{"formula": "SrMnAsH", "sg": "P4/nmm, tetragonal", "xc": "r2SCAN", "highest magnetic moment on any atom [Bohr magnetons]": 3.92, "μ_0M_s [T]": 0.00, "E(lowest non-FM order) − E(FM) [meV per magnetic atom]": -474}
{"formula": "HfVMoN", "sg": "P4/nmm, tetragonal", "xc": "r2SCAN", "highest magnetic moment on any atom [Bohr magnetons]": 1.03, "μ_0M_s [T]": 0.28, "magnitude of the spin polarisation P at the Fermi energy [%]": 17, "E(lowest non-FM order) − E(FM) [meV per magnetic atom]": 41.5}
{"formula": "Co₂Mn₃O₈", "sg": "R3m, rhombohedral", "xc": "r2SCAN", "highest magnetic moment on any atom [Bohr magnetons]": 2.39, "μ_0M_s [T]": 0.44, "magnitude of the spin polarisation P at the Fermi energy [%]": 98, "E(lowest non-FM order) − E(FM) [meV per magnetic atom]": -46}
{"formula": "LaOs₂O₆", "sg": "P2₁/m, monoclinic", "xc": "r2SCAN", "highest magnetic moment on any atom [Bohr magnetons]": 0.41, "μ_0M_s [T]": 0.00, "magnitude of the spin polarisation P at the Fermi energy [%]": 0.0, "E(lowest non-FM order) − E(FM) [meV per magnetic atom]": -22}
{"formula": "Fe₃Co₂Ga", "sg": "P-3m1, trigonal", "xc": "r2SCAN", "highest magnetic moment on any atom [Bohr magnetons]": 2.90, "μ_0M_s [T]": 1.84, "magnitude of the spin polarisation P at the Fermi energy [%]": 38, "E(lowest non-FM order) − E(FM) [meV per magnetic atom]": 97}
{"formula": "Gd₃O₂Cl₅", "sg": "P2₁/m, monoclinic", "xc": "r²SCAN+rVV10", "remark": "the magnetic order is undecided", "highest magnetic moment on any atom [Bohr magnetons]": 6.86, "μ_0M_s [T]": 0.00, "E(lowest non-FM order) − E(FM) [meV per magnetic atom]": -2}
{"formula": "Fe₃B₂", "sg": "P4/mbm, tetragonal", "xc": "r2SCAN", "highest magnetic moment on any atom [Bohr magnetons]": 2.68, "μ_0M_s [T]": 1.90, "magnitude of the spin polarisation P at the Fermi energy [%]": 32}
{"formula": "Hf₂Fe₃Co₃B₄", "sg": "P6/mmm, hexagonal", "xc": "r2SCAN", "highest magnetic moment on any atom [Bohr magnetons]": 1.77, "μ_0M_s [T]": 0.00, "magnitude of the spin polarisation P at the Fermi energy [%]": 0.0, "E(lowest non-FM order) − E(FM) [meV per magnetic atom]": -15}
{"formula": "Cs₂MnO₃", "sg": "P2₁/m, monoclinic", "xc": "r²SCAN+U", "highest magnetic moment on any atom [Bohr magnetons]": 2.59, "μ_0M_s [T]": 0.00, "E(lowest non-FM order) − E(FM) [meV per magnetic atom]": -84.7}
{"formula": "MnFeCl₄", "sg": "R-3m, rhombohedral", "xc": "r²SCAN+U+rVV10", "remark": "the magnetic order is undecided", "highest magnetic moment on any atom [Bohr magnetons]": 4.49, "μ_0M_s [T]": 0.09, "E(lowest non-FM order) − E(FM) [meV per magnetic atom]": -1}
{"formula": "Y2Co3", "sg": "Immm", "xc": "PBE", "highest magnetic moment on any atom [Bohr magnetons]": 1.36, "μ_0M_s [T]": 0.00, "magnitude of the spin polarisation P at the Fermi energy [%]": 0.0, "E(lowest non-FM order) − E(FM) [meV per magnetic atom]": -2}
{"formula": "rutile FeF2", "sg": "P42/mnm", "xc": "HSE06", "highest magnetic moment on any atom [Bohr magnetons]": 3.45, "μ_0M_s [T]": 0.00, "E(lowest non-FM order) − E(FM) [meV per magnetic atom]": -20, "experiment": "ordered moment 3.93 μB (rutile, single crystal, for Fe, high-energy nonresonant magnetic x-ray diffraction); FeF2 (amorphous): saturation moment per atom 1.3 μB (film, approximate; saturated at high field, below 21 K, magnetization)"}
{"formula": "LiMn₂Zn₂P₃", "sg": "P3m1, trigonal", "xc": "r²SCAN+rVV10", "highest magnetic moment on any atom [Bohr magnetons]": 3.75, "μ_0M_s [T]": 0.00, "E(lowest non-FM order) − E(FM) [meV per magnetic atom]": -432.9}
{"formula": "CsCu2ClF5", "sg": "Cc", "xc": "r2SCAN", "highest magnetic moment on any atom [Bohr magnetons]": 1.00, "μ_0M_s [T]": 0.00, "E(lowest non-FM order) − E(FM) [meV per magnetic atom]": -49}
{"formula": "ScCr₂NbS₆", "sg": "R-3, rhombohedral", "xc": "r²SCAN+rVV10", "highest magnetic moment on any atom [Bohr magnetons]": 2.89, "μ_0M_s [T]": 0.48, "E(lowest non-FM order) − E(FM) [meV per magnetic atom]": 16.1}
{"formula": "Gd₂NiAs₂", "sg": "P6₃/mmc, hexagonal", "xc": "r2SCAN", "remark": "the magnetic order is undecided", "highest magnetic moment on any atom [Bohr magnetons]": 7.04, "μ_0M_s [T]": 0.00, "magnitude of the spin polarisation P at the Fermi energy [%]": 0.0, "E(lowest non-FM order) − E(FM) [meV per magnetic atom]": -2}